Simulation summary

Formula & Space group & Case & Functional & Remark & Result & lab value \\
\hline
orthorhombic WRuO$_{4}$(1 0 0) surface & Cmmm & 3.4-Å-thick slab & PW91 & doubtful: it includes the strain energy of another functional's geometry & surface energy 1.9 J/m² & - \\
monoclinic TaSn$_{3}$Se$_{8}$ & C2/m & - & r²SCAN+D3(BJ) & doubtful & density of states within about 0.4 eV of the Fermi level 0.240 states/eV per atom & - \\
monoclinic CoAuSb$_{4}$(1 1 0) surface & P2/m & 6.3-Å-thick slab & PBEsol & - & work function 4.5 eV & - \\
hexagonal RhCo(11-20) surface & P-6m2 & 8.0-Å-thick slab & LDA & - & net moment 1.2 μB per atom & - \\
rhombohedral Al$_{2}$PAs(11-20) surface & R3m & 7.9-Å-thick slab & r2SCAN & - & mean distance to the nearest neighbour 2.355 Å; distance between the film's outermost nuclei 6.519 Å; shortest distance between two atoms 2.314 Å & - \\
Sn2Si3C2Ge3 & R3m & (11-20) surface, 3.7 Å film & r2SCAN & - & electron affinity 4.5 eV & - \\
RuCuAl4 & I422 & Zn substituting for Cu, 1 in 4 & SevenNet-l3i5 (machine-learned potential) & - & substitution energy 0.2 eV & - \\
rhombohedral cobalt metastannate & R32 & - & PW91 & - & net moment 0.6 μB per atom & - \\
trigonal Sc$_{2}$Ge$_{2}$S$_{5}$ & P-3m1 & - & r2SCAN & doubtful: it includes the strain energy of another functional's geometry & energy of formation -1.3 eV per atom & - \\
D019 Ti$_{3}$Sn(0001) surface & - & 4.8-Å-thick slab & PBE & - & work function 4.2 eV & - \\
HfZrP2ICl & - & sheet & r2SCAN & doubtful: it includes the strain energy of another functional's geometry & energy of mixing from HfZrP2Cl2 and HfZrP2I2 as such sheets 1.653 meV/atom & - \\
rhombohedral NaScNCl & R3m & neutral Sc-on-Na antisite defect, 52-atom cell, chemical potentials of the pure elements & SevenNet-0 (machine-learned potential) & - & defect formation energy -1.4 eV & - \\
trigonal GaAlB$_{4}$N$_{6}$ & P3m1 & neutral N vacancy (site 3 of 6), 48-atom cell, chemical potentials of the pure elements & r2SCAN & doubtful: it includes the strain energy of another functional's geometry & defect formation energy 5.4 eV & - \\
Ag2S & Cmcm & - & PBEsol & - & volume 19 Å³ per atom & Ag2S (P21/c): volume = 18.93 Å³/atom (diffraction) \\
monoclinic Ti$_{2}$SiGe & C2/m & - & PET-MAD-S 1.6 (machine-learned potential) & - & volume 15 Å³ per atom & - \\
zinc-blende GaSb & F-43m & (110) surface, 11.0 Å film & PW91 & - & electron affinity 3.9 eV & electron affinity = 4.06 eV (single crystal, (110) face, photoelectric threshold minus gap) \\
tetragonal Nb$_{8}$FeCoSi$_{2}$ & P422 & - & PBEsol & - & density of states within about 0.4 eV of the Fermi level 0.985 states/eV per atom & - \\
Hf2ZrTiN4 & C2/m & (010) surface, 6.3 Å film & r2SCAN & - & surface energy 2.9 J/m² & - \\
YScNb2O8 & P2 & - & PBEsol & - & hole mass (harmonic mean over directions) 1.881 m_e & - \\
K2MnV2O7 & P-421m & neutral K vacancy, 24-atom cell & PBEsol & - & mean outward shift of the defect site's first shell of neighbours 0.217 Å; largest shift of a host atom 0.394 Å & - \\
tetragonal In$_{3}$As$_{2}$Sb & I-4m2 & - & r2SCAN & - & lattice constant a 4.423 Å; lattice constant c 18.86 Å & - \\
cubic VCoSi & F-43m & - & r2SCAN & - & bulk modulus 209 GPa & - \\
Ca2NI & R-3m & (11-20) surface, 3.8 Å film & LDA & - & theoretical smallest direct gap 1.444 eV & - \\
α-cristobalite-like carbon dioxide(1 0 0) surface & P4$_{1}$2$_{1}$2 & 8.1-Å-thick slab & SCAN & - & theoretical band gap 5.3 eV & - \\